DFT results

Calculations on Mg1 O8 Zn7 [P3m1] (under biaxial strain of +3% in the (0001) plane) with rVV10 yield a theoretical band gap of 0.95 eV. Calculations on TlGeGaF6 [P3] with DFT-LDA (remark: doubtful: it includes the strain energy of another functional's geometry) yield a formation energy of -2.37 eV per atom. Calculations on Ti4ZrN4 [I4/m] with GGA-PBEsol (remark: without LO-TO splitting) yield a highest zone-center phonon frequency of 582 cm⁻¹. Calculations on Mo1 Si2 W1 [P2<sub>1</sub>/m] with HSE12s yield a density of states within about 0.2 eV of the Fermi level of 0.050 states/eV per atom. With GGA-PBEsol, we obtain for As1 Ba1 Ge1 Rh2 [I4mm] (under biaxial strain of +3% in the (001) plane) (remark: without LO-TO splitting) a highest zone-center phonon frequency of 241 cm⁻¹. With PET-MAD-S 1.6 (machine-learned potential), we obtain for Ga5 N2 Sb3 [R3m] a formation energy of 0.12 eV per atom. With PET-OMAD-S+D3(BJ) (machine-learned potential), we obtain for Ga4 In1 P3 Sb2 [R3m] (under biaxial strain of +3% in the (0001) plane) an energy relative to the unstrained cell of 16.81 meV/atom and a mean in-plane stress, positive in tension of 3.647 GPa. Calculations on C4 Hf3 Ti1 [Pm-3m] with GGA-PBEsol (remark: without LO-TO splitting) yield a highest zone-center phonon frequency of 605 cm⁻¹. Calculations on Ca1 Ge1 O6 Se1 [P312] with DFT-LDA yield a theoretical band gap of 2.88 eV. Calculations on Cu2 O3 Sr1 [Cmmm] with GGA-PBEsol yield a volume of 13.0 Å³ per atom. Calculations on B8 Ta3 Zn1 [P6/mmm] with r2SCAN+SOC yield a volume of 9.2 Å³ per atom. With AM05, we obtain for P2 Pd2 Ta1 [P-3m1] a theoretical band gap of 0.00 eV. With vdW-DF3-opt1, we obtain for Hg1 Mg1 Te2 [P-4m2] (ε<sub>biax</sub> = +1% in the (001) plane, all other strains zero) a theoretical smallest direct gap of 0.497 eV. With r2SCAN+rVV10, we obtain for Ag1 O4 V1 Zn1 [I-4] (under biaxial strain of -0.8% in the (100) plane) a volume of 14.9 Å³ per atom. With HSE06 hybrid DFT, we obtain for Al1 Ga1 N2 Y6 [Fm-3m] a density of states within about 0.4 eV of the Fermi level of 0.338 states/eV per atom. With HSE06+D3, we obtain for Au1 C4 N3 [Ima2] a volume of 16.9 Å³ per atom. Calculations on Br1 C2 N1 O1 [P-1] (under 1.5 GPa) with HSE06+D3 (remark: doubtful: two programs disagree under rVV10) yield a lattice constant a of 3.895 Å. Calculations on TiAl3-type VPt<sub>3</sub> (-0.75% uniaxial strain parallel to [110]) with optB88-vdW yield a net magnetic moment of 0.16 μB per atom. In experiments on unstrained VPt3 (I4/mmm), the saturation moment per atom is 0.025 μB (4.2 K, high-field magnetization to 150 kOe). Calculations on ScGe2TaO6 [Amm2] with GGA-PBEsol yield a mean electron effective mass of 0.55 electron masses. With GGA-PBEsol, we obtain for MgS [F-43m] a shear modulus (Hill average) of 18.25 GPa, a Young's modulus (Hill average) of 49.59 GPa, an elastic constant C11 of 71.29 GPa, an elastic constant C12 of 52.03 GPa and an elastic constant C44 of 27.96 GPa. With r2SCAN meta-GGA, we obtain for V5 W4 [P-3m1] a lattice constant a of 4.330 Å, a lattice constant c of 7.941 Å, a density of 12.75 g/cm³ and a mean distance to the nearest neighbour of 2.639 Å. Calculations on Cd3HgZn2Se6 [Cm] with Stillinger-Weber (force field) yield an elastic Debye temperature of 241.7 K. Calculations on MnSc2S2Se2 [P1] with HSE06 hybrid DFT (remark: without LO-TO splitting) yield a highest zone-center phonon frequency of 342 cm⁻¹. Calculations on As3 Hf1 Hg1 La1 [P2<sub>1</sub>/m] with r2SCAN+D3(BJ) yield a formation energy of -0.96 eV per atom.